Ga₅NAs₃Sb [R3m, #160] by HSE06 -> calculated electronic band gap 0.00 eV
Al₂Ga₄AsSb₅ [C2, #5], +0.5% biaxial strain in the (001) plane by rSCAN -> calculated electronic band gap 0.75 eV
Zn₄Sb₂S [I4/mmm, #139] by AM05 -> calculated electronic band gap 0.00 eV
In5AlAs4Sb2 [P3m1] by HISS -> calculated electronic band gap 0.31 eV
InPd₂Pu₂ [P4/mbm, #127] by PBEsol+SOC (remark: not the ground state) -> calculated electronic band gap 0.00 eV
scheelite-type VLuO₄ [I4₁/a, #88] by B3LYP -> calculated electronic band gap 4.39 eV [experimental value: VLuO4 (I41/amd): band gap 3.76 eV (optical absorption)]
MnCaF₆ [R3̄, #148] by revPBE0 (remark: doubtful: it relaxed to a cell whose proportions differ from the given one's by over 8%) -> calculated electronic band gap 6.24 eV
MgCd3STe3 [R3m] by TPSSh -> calculated electronic band gap 1.29 eV
PbSnCdBeP₄ [I4̄, #82] by HSE06 -> calculated electronic band gap 0.75 eV
Sn₃Mg₄GeAs₈ [P1, #1] by TPSSh -> calculated electronic band gap 1.34 eV
PtS₂ [P3̄m1, #164], on the lattice of NiS2 by HSE06+D3(BJ) -> calculated electronic band gap 0.45 eV [experimental value: unstrained PtS2 (phase not stated): band gap 1.03 eV (indirect)]
AgKH₃ [I4/mmm, #139] by GW (G₀W₀@r2SCAN) -> calculated electronic band gap 0.98 eV
PtSnHfS₆ [P3m1, #156] by HSE06+D3(BJ) -> calculated electronic band gap 1.51 eV
AsCl3 [R-3], at 6 GPa by GW (G₀W₀@PBE) -> calculated electronic band gap 4.80 eV
PbAgLiK₂O₄ [Cm, #8] by HSE06 -> calculated electronic band gap 1.52 eV
TaCs₃Se₃Te [Cmc2₁, #36], on the lattice of Rb3TaSe3Te by WC -> calculated electronic band gap 2.04 eV